First-principles data

HfMoV2O8 (space group P2); PBEsol; density: 5.859 g cm⁻³; mean nearest-neighbor separation: 1.938 Å; lattice parameter a: 5.430 Å; b-axis length: 5.430 Å; lattice parameter c: 5.547 Å; lattice parameter β (conventional cell): 119.1 degrees
Bi2Ni2SrTi (space group R3m), (0001)-plane biaxial strain: +0.8%; LDA (remark: doubtful); near-Fermi-level density of states (DOS, window half-width ≈ 0.2 eV): 0.225 states/eV per atom
CoPd (space group R-3m); LDA; total magnetic moment per atom: 1.1 Bohr magnetons per atom; vs observed: CoPd (alloy, Fm-3m): saturation moment per atom = 1.165 μB (magnetic induction)
CHfNNb (space group P3m1), in the unit cell of TaNbCN; PBE; near-Fermi-level density of states (DOS, window half-width ≈ 0.2 eV): 0.630 states/eV per atom; ⟨v_F⟩: 3.092 10⁵ m/s